{"compound": "Mg(BF4)I", "space_group": "P42/ncm", "method": "the RPA on the volume (on PBEsol's orbitals)", "RPA atomic volume [Å³ per atom]": 17.20}
{"compound": "monoclinic SrBr2", "space_group": "C2/m, No. 12", "method": "the RPA on the volume (on PBEsol's orbitals)", "RPA atomic volume [Å³ per atom]": 35.45, "experiment": "SrBr2 (P4/n): volume = 32.08 Å³/atom (diffraction)"}
{"compound": "rhombohedral NaSb(BO3)2", "space_group": "R-3, No. 148", "method": "the RPA on the volume (on PBEsol's orbitals)", "RPA atomic volume [Å³ per atom]": 10.70}
{"compound": "tetragonal Li6Si2O7", "space_group": "P-42_1m, No. 113", "method": "the RPA on the volume (on PBEsol's orbitals)", "RPA atomic volume [Å³ per atom]": 9.62, "experiment": "volume = 9.68 Å³/atom (diffraction)"}
{"compound": "Cs2PtTe2", "space_group": "Immm", "method": "the RPA on the volume (on PBEsol's orbitals)", "RPA atomic volume [Å³ per atom]": 37.60}
{"compound": "cubic Tl3VS4", "space_group": "I-43m, No. 217", "method": "the RPA on the volume (on PBEsol's orbitals)", "RPA atomic volume [Å³ per atom]": 26.57, "experiment": "volume = 26.41 Å³/atom (diffraction)"}
{"compound": "monoclinic Li7Si2O6(AsO4)", "space_group": "Cm, No. 8", "method": "the RPA on the volume (on PBEsol's orbitals)", "RPA atomic volume [Å³ per atom]": 10.04}
{"compound": "HT-LiCoO2", "method": "the RPA on the volume (on PBEsol's orbitals)", "RPA atomic volume [Å³ per atom]": 8.11, "experiment": "volume = 8.06 Å³/atom (diffraction)"}